First-principles data

CrO [P4/mmm]; DFT-r2SCAN; density 4.63 g/cm³; energy above competing phases 270 meV/atom; cohesive energy 4.91 eV/atom
OsZr [#221]; DFT-r2SCAN; density 13.33 g/cm³; energy above competing phases -114 meV/atom; cohesive energy 7.53 eV/atom; states at Fermi level 0.18 per eV per atom
Mn2OCl4 [#141]; r²SCAN+U; density 2.93 g/cm³; energy above competing phases 239 meV/atom; states at Fermi level 0.18 per eV per atom
SrZnC2O6 [#118]; DD-r²SCANH with spin-orbit coupling; excess of the least direct gap over the band gap by DD-r2SCANH 0.00 eV
BiCaK [#129]; DFT-HSE06; computed least direct gap 1.57 eV
MgLi2F4 [#74], metal: Li, role: anode; DFT-r2SCAN; mean voltage with Li down to 0.05 V 0.51 V; capacity for Li down to 0.05 V 587 mAh/g; change of volume with Li down to 0.05 V 35 %
FeRbF3 [#65]; r²SCAN+U; volume 15 Å³/atom
GaSr2BaO4F [#140]; DFT-r2SCAN; strain at the best match to Si(001) that keeps its symmetry 11.5 %; smallest cell that fits Si(001) within 2% 163 Å²; strain at the best simple match to Si(001) that keeps its symmetry 11.5 %; strain at the best simple match to Si(001) 11.5 %
La2Co15Br2 [P-3], transition: Curie; PBE force theorem; Curie-Weiss temperature by the force theorem 1411 K; magnon bandwidth by the force theorem 667 meV
PbRu2Mn4Te2 [#139]; DFT-r2SCAN; largest atomic moment 3.70 μB; magnetisation 0.00 T; size of the spin polarisation at Fermi level 0.0 %; lead of parallel spins over the best other order -219.2 meV per magnetic atom
Cr2MnCl6 [#131]; r²SCAN+U; strain at the best simple match to Ni(001) that keeps its symmetry 4.4 %
AlNiMn [#107]; DFT-r2SCAN; volume 13 Å³/atom
CrFeLaO6 [#149]; DFT-r2SCAN; energy of formation -2.3 eV/atom
Ba2InO3Br [P4/nmm]; DFT-r2SCAN; energy of formation -2.5 eV/atom
BeAl2O4 [Fd-3m]; DFT-r2SCAN; energy of formation -3.2 eV/atom; vs measured: BeAl2O4 (Pnma): formation enthalpy -2301 kJ/mol (298 K, Kubaschewski's thermochemical tables)
Ca9Sb6O2 [#87]; r²SCAN+rVV10; density 4.01 g/cm³; cohesive energy 4.14 eV/atom
Mo2Ag6O7IF3 [#156]; DFT-r2SCAN; electronic permittivity by r2SCAN 4.77
Fe2LiNaO4 [#82]; r²SCAN+U; density 3.47 g/cm³; energy above competing phases 46 meV/atom
ordered MnAs0.5P0.5 [#51]; DFT-r2SCAN; energy above competing phases 37 meV/atom; states at Fermi level 0.43 per eV per atom
Co2FeMn [#225]; DFT-r2SCAN; density 8.26 g/cm³; cohesive energy 4.54 eV/atom; states at Fermi level 0.39 per eV per atom
ordered MnAs0.25P0.75 [#187]; DFT-r2SCAN; volume 16 Å³/atom
ZnTh(BO3)2 [P-4n2]; DFT (LDA); volume 12 Å³/atom
MoCrO3 [#148]; r²SCAN+U; largest atomic moment 2.42 μB; magnetisation 0.00 T; lead of parallel spins over the best other order -171 meV per magnetic atom
LiF [Fm-3m]; DFT-r2SCAN; energy of formation -3.2 eV/atom; vs measured: formation enthalpy -145.7 kcal/mol, or -3.159 eV/atom (298 K)